DFT results

Q: What does DFT (PBEsol) give for rhombohedral Ti2CN (R-3m)?
A: The net magnetization is 0.00 μB/atom.

Task: estimate the r2SCAN+rVV10 result for tetragonal Ti3Tc2Zn (P4/mmm).
Answer: net magnetization 0.00 μB/atom

Q: What does DFT (PBEsol) give for cubic ScB12 (Fm-3m)?
A: The shear modulus G is 192 GPa and the Young's modulus is 447 GPa.

Task: estimate the DFT (PBEsol) result for tetragonal ThOs2Ge2 (I4/mmm).
Answer: shear modulus G 79 GPa and Young's modulus 207 GPa

Q: What does a hydrogen-like model (on r2SCAN's band mass) give for interstitial Li in AgCuHgSnSe4 (I-4) (remark: a hydrogen-like estimate)?
A: The donor depth below E_c is 0.00 eV and the deepest defect transition level, from the nearer of the VBM and CBM is 0.00 eV.

Task: estimate the HSE06 hybrid DFT result for LiCa2FeN2 (P42/mnm).
Answer: calculated minimum direct band gap 1.96 eV

Task: estimate the r2SCAN+U with 5 eV on Ni result for the double perovskite La2NiTiO6(010) surface (on: anion, u: Ni 5).
Answer: anion-site hydrogen adsorption energy ΔE_ads -0.05 eV

Q: What does r2SCAN meta-GGA give for the orthorhombic SmIrIn2(010) surface (Cmcm) (remark: on (010), O next to Sm, H to Ir)?
A: The r2SCAN H2O* dissociation barrier is 0.35 eV, the final-state energy for H2O dissociation onto adjacent sites (r2SCAN) is -1.99 eV and the DFT-r2SCAN transition-state energy for bond cleavage in H2O is -0.473 eV.

Q: What does r2SCAN+rVV10 give for ZrMo2O8 (P-31c)?
A: The bulk modulus B_0 is 35 GPa.
Experiment gives it a bulk modulus of 17 GPa (α).

Q: What does HSE06 hybrid DFT give for orthorhombic La2PdO4 (Cmce)?
A: The calculated minimum direct band gap is 1.42 eV and the calculated E_g (with SOC) is 1.38 eV.

Q: What does r2SCANh give for triclinic SrZn15Ge16As8P24 (P1) (spin polarization neglected)?
A: The crystal density is 4.45 g/cm^3.

Q: What does r2SCAN meta-GGA give for YSe2 (C2/m)?
A: The equilibrium crystal shape (ECS) elongation is 1.23, the flatness of the equilibrium crystal habit is 1.09, the Wulff area fraction of the main facet family is 52 %, the area-weighted mean surface energy from the Wulff construction is 0.443 J/m², the nanoparticle formation energy (size 5 nm) is -1.703 eV per atom and the sphericity (Wulff construction) is 0.84.

Task: estimate the r2SCAN meta-GGA result for tetragonal Y2FeAl8 (P4/mmm).
Answer: crystal density 3.76 g/cm^3, formation energy ΔE_cp relative to the most competing phases 36 meV per atom, cohesive energy E_c 4.17 eV per atom and D(E_F) 0.29 per eV per atom

Task: estimate the r2SCAN meta-GGA result for the monoclinic Er2Zr3Sn4(001) surface (P21/c).
Answer: vacuum work function 3.59 eV

Task: estimate the HSE06 hybrid DFT result for monoclinic Rb6AlSb3 (P21/m).
Answer: calculated energy band gap 0.93 eV

Task: estimate the r2SCAN+rVV10 result for the orthorhombic BaAg2SiS4(001) surface (I222).
Answer: γ_surf 0.52 J/m²

Q: What does r2SCAN+D4 give for rhombohedral Bi2Te3 (R-3m)?
A: The exfoliation energy is 15.59 meV/Å².

Task: estimate the r2SCAN meta-GGA result for the rhombohedral ErTaC2(10-14) surface (R-3m).
Answer: vacuum work function 3.84 eV

Task: estimate the HSE06 hybrid DFT result for monoclinic Pb2O3 (P21/c).
Answer: volume 15.6 Å³ per atom
Experiment gives it a volume of 15.28 Å³/atom (diffraction).

Q: What does HSE06 hybrid DFT give for rhombohedral Bi3ScO6 (R-3)?
A: The calculated minimum direct band gap is 3.71 eV, the calculated E_g (with SOC) is 3.35 eV, the crystal density is 7.88 g/cm^3 and the formation energy ΔE_cp relative to the most competing phases is 62 meV per atom.

Q: What does HSE06 hybrid DFT give for tetragonal AgHg2GaS4 (I-4)?
A: The calculated energy band gap is 1.11 eV.

Task: estimate the r2SCANh result for orthorhombic MgZn2S3 (Cmc21).
Answer: calculated energy band gap 3.90 eV

Q: What does r2SCAN meta-GGA give for orthorhombic Zr3CuGa3 (Cmcm)?
A: The volume is 18.0 Å³ per atom.

Q: What does HSE06 hybrid DFT give for tetragonal ordered CdGe0.5Si0.5P2 (I-4)?
A: The calculated minimum direct band gap is 2.08 eV and the calculated E_g (with SOC) is 2.08 eV.

Task: estimate the HSE06 hybrid DFT result for sulvanite-type Cu3VTe4 (P-43m).
Answer: calculated minimum direct band gap 1.35 eV and calculated E_g (with SOC) 1.05 eV

Q: What does r2SCANh give for Al2SiSe (I-42d)?
A: The net magnetization is 0.00 μB/atom.

Task: estimate the r2SCAN meta-GGA result for hexagonal AuScO2 (P63/mmc) (remark: without LO-TO splitting).
Answer: top zone-centre optical mode 694 1/cm

Task: estimate the r2SCAN meta-GGA result for cubic Co3Ru (Pm-3m).
Answer: ΔH_f 0.14 eV per atom

Q: What does r2SCAN meta-GGA give for cubic CoPd3Si8 (Pm-3m)?
A: The crystal density is 5.58 g/cm^3, the formation energy ΔE_cp relative to the most competing phases is 136 meV per atom, the cohesive energy E_c is 4.75 eV per atom and the D(E_F) is 0.20 per eV per atom.

Q: What does r2SCAN+rVV10 give for Sc2PCl2 (P-3m1)?
A: The net magnetization is 0.00 μB/atom.

Q: What does HSE06+D3 give for CuInTeS (I212121)?
A: The ΔH_f is -0.43 eV per atom.

Q: What does r2SCAN meta-GGA give for orthorhombic HfGeTe3 (Pnma) (temperature: 300, doping: 20)?
A: The Fermi surface complexity factor at room temperature for an electron concentration of 10²⁰ cm⁻³ is 4.9, the n-type power factor anisotropy at room temperature (best-axis peak over worst-axis value at the same doping) is 294.1, the p-type Fermi surface complexity factor N_v*K* at 10²⁰ cm⁻³ and 300 K is 2.7, the peak σS² along the most favourable axis relative to σS² along the least favourable axis at equal p-type doping (300 K) is 195.8 and the dual-sign Seebeck coefficient at room temperature is 0.0 μV K⁻¹.